trigonal NdO₃Y in P3m1 (at 4 GPa) was studied in DFT (PBE) (remark: doubtful: the run may have ended in a false, metastable or unconverged electronic or spin state), where its maximum spin magnetic moment on a single atom equals 2.793 Bohr magnetons.
Within r2SCAN meta-GGA, CdCoO2 in R3m (remark: not the ground state) is found to have a maximum spin magnetic moment on a single atom of 2.643 Bohr magnetons.
Within DFT (PBE), orthorhombic CdFe₂La₂ in Pbam is found to have a maximum spin magnetic moment on a single atom of 2.020 Bohr magnetons.
MnSnTa2O8 in C2/m (spins ferromagnetic) was studied in r2SCAN meta-GGA, where its maximum spin magnetic moment on a single atom equals 4.513 Bohr magnetons.
Within r2SCAN0, CrF2 in P21/c (+1.2% biaxial strain in the (100) plane) is found to have a maximum spin magnetic moment on a single atom of 3.790 Bohr magnetons. As measured, unstrained CrF2 (distorted rutile, P21/c) has an ordered moment of 4 μB (for Cr).
Within PBE+U, orthorhombic BaCaO₆V₂ in Cmcm is found to have a maximum spin magnetic moment on a single atom of 0.980 Bohr magnetons.
hexagonal MnTe (manganese(II) telluride) in P6₃/mmc was studied in HSEsol (remark: not the ground state), where its maximum spin magnetic moment on a single atom equals 4.267 Bohr magnetons. When it is measured, the ordered moment is 4.62 μB (for Mn, at 2 K, by neutron diffraction, on a single crystal).
Within LDA+U, tetragonal F₄In₂Ni in I4/mmm (remark: not the ground state) is found to have a maximum spin magnetic moment on a single atom of 1.725 Bohr magnetons.